How well do first-principles methods describe Na2(C3H6O4SCl)2·H2O (C2/c)?

### Volume
| source | value | notes |
|---|---|---|
| r²SCAN+rVV10 | 10.56 Å³/atom | calculated |
| lab | 11.29 Å³/atom | 293 K, diffraction |